SrLaAg2 intermetallic (Amm2)
functional: DFT-r2SCAN
volume: 29.9 Å³/atom

KBa2AcO4 (potassium barium actinium oxide) (P2/m)
functional: DFT-r2SCAN
volume: 20.3 Å³/atom

Y5Rh intermetallic (C2/m)
functional: DFT-r2SCAN
volume: 29.0 Å³/atom

AcPtH2 (actinium platinum hydride) (R-3m)
functional: DFT-r2SCAN
volume: 17.2 Å³/atom

Ca3AlP3 (calcium aluminum phosphide) (Cmce)
functional: DFT-r2SCAN
volume: 23.4 Å³/atom

NaSn(CO3)(PO4) (P21/m)
functional: DFT-r2SCAN
volume: 13.5 Å³/atom

Y4InAlO (yttrium indium aluminum oxide) (Cmcm)
functional: DFT-r2SCAN
volume: 24.7 Å³/atom

ErHBrCl (P-3m1)
functional: r2SCAN+rVV10
volume: 20.1 Å³/atom

BiPt3O8 (P63mc)
functional: DFT-r2SCAN
volume: 13.5 Å³/atom

C32H34 (P-1)
functional: r2SCAN+rVV10
volume: 8.2 Å³/atom
experiment: volume = 8.86 Å³/atom (293 K, diffraction)

La4Pd3Si (lanthanum palladium silicide) (Pmm2)
functional: DFT-r2SCAN
volume: 26.0 Å³/atom

ScPd2Si2 (P4/nmm)
functional: DFT-r2SCAN
volume: 16.1 Å³/atom

Tl2ICl (R3m)
functional: r2SCAN+rVV10
volume: 36.6 Å³/atom

Sr4NpN4 (strontium neptunium nitride) (C2/m)
functional: r2SCAN+rVV10
volume: 22.2 Å³/atom

TaMoIr2 intermetallic (I4/mmm)
functional: DFT-r2SCAN
volume: 15.3 Å³/atom

Y2CuAu3Ge4 (yttrium copper gold germanide) (P-4m2)
functional: DFT-r2SCAN
volume: 19.2 Å³/atom

Au6Zn5Al intermetallic (C2/m)
functional: DFT-r2SCAN
volume: 15.7 Å³/atom

Cs2CuBr3 (cesium copper bromide) (C2/c)
functional: r2SCAN+rVV10
volume: 35.8 Å³/atom

Al2GeS4 (C2/m)
functional: DFT-r2SCAN
volume: 19.2 Å³/atom

Ca2IrZn2 intermetallic (Immm)
functional: DFT-r2SCAN
volume: 21.2 Å³/atom

Li2Pb9(P4O13)2(P2O7)2 (P-1)
functional: DFT-r2SCAN
volume: 13.7 Å³/atom
experiment: volume = 13.73 Å³/atom (296 K, diffraction)

Fr3LiPb4 intermetallic (Cmcm)
functional: DFT-r2SCAN
volume: 44.8 Å³/atom

CaPd3Rh4O12 (calcium palladium rhodium oxide) (Im-3)
functional: DFT-r2SCAN
volume: 10.6 Å³/atom

Ca3PdZn2 (Pnma)
functional: DFT-r2SCAN
volume: 26.0 Å³/atom